Crystal & Space group & System & Method & Calculated E_g [eV] & measured \\
\hline
MgCdZn2O4 & P3m1 & - & PBE+D4 & 0.44 & - \\
6H-silicon carbide & P63mc & started as P63mc (form 2) & r²SCAN & 2.40 & band gap = 3.0 eV (6H, 300 K) \\
defect pyrochlore silver tantalate & - & - & GGA-PBEsol & 0.84 & - \\
ordered W0.5Mo0.5 & Cmmm & +1% biaxial strain in the (010) plane & PW91 & 0.00 & - \\
HfO2 & P42/nmc & -1% biaxial strain in the (001) plane & GGA-PBE & 4.75 & unstrained HfO2 (phase not stated): band gap = 6.0 eV \\
Ba2HfZrO6 & P4/mmm & - & HSE03 & 4.61 & - \\
ordered Ga0.5Al0.5N & Pmn21 & -1.2% uniaxial strain along [100] & HSE06@PBE & 4.01 & - \\
Ta2Nb4C3 & C2/m & C2/m order with 50% unlike pairs & WC & 0.00 & - \\
Ti3C2Si MAX phase & - & -0.8% biaxial strain in the (0001) plane & r²SCAN & 0.00 & unstrained Ti3C2Si (P63/mmc): band gap = 0 eV (a metal, no gap) \\
perovskite SrTaNO2 & I4/mcm & +2.4% biaxial strain in the (001) plane & GGA-PBEsol & 0.52 & unstrained SrTaNO2 (tetragonal perovskite, I4/mcm): band gap = 2.1 eV (powder, diffuse reflectance) \\
ordered Hf0.5Zr0.5Se2 & - & nanosheet & PBE0@PBE & 1.79 & - \\
Cd4HgSe5 & I-4 & - & HSE06@PBE & 1.05 & - \\